First-principles data

[MACE-MPA-0 (machine-learned potential)] orthorhombic Na4SeSO8 in F222: volume = 14.0 Å³/atom
[MACE-MPA-0+D3(BJ) (machine-learned potential)] orthorhombic LiGaS2 (lithium gallium disulfide) in Pmn21: volume = 19.7 Å³/atom; vs experimental value: LiGaS2 (Pna21): volume 20.01 Å³/atom (diffraction)
[r²SCAN] 3C-carborundum in F-43m: volume = 10.4 Å³/atom; vs experimental value: volume 10.35 Å³/atom (diffraction)
[GGA-PBE] monoclinic ordered ScIn0.5Al0.5O3 in Cm: volume = 12.8 Å³/atom
[PET-OMAD-S (machine-learned potential)] orthorhombic Sn8AuPd in C222: volume = 24.1 Å³/atom
[PET-OMat-S (machine-learned potential)] layered lithium cobalt dioxide: volume = 8.1 Å³/atom; vs experimental value: volume 8.04 Å³/atom (298 K, diffraction)
[GGA-PBEsol] triclinic GeSi11 in P1: volume = 20.3 Å³/atom
[PET-MAD-S 1.6 (machine-learned potential)] Pd2GeSi in Pmn21: volume = 15.5 Å³/atom
[PET-OMAD-S (machine-learned potential)] β-Nb2N in P-31m: volume = 13.2 Å³/atom
[GGA-PBEsol] rock-salt lead monotelluride: volume = 33.4 Å³/atom; vs experimental value: volume 33.73 Å³/atom (diffraction)
[r²SCAN] pyrite-type platinum dibismuthide in Pa-3: volume = 25.9 Å³/atom; vs experimental value: volume 25.08 Å³/atom (diffraction)
[SevenNet-l3i5+D3(BJ) (machine-learned potential)] BaSr3Sn4O8 in P1: volume = 17.9 Å³/atom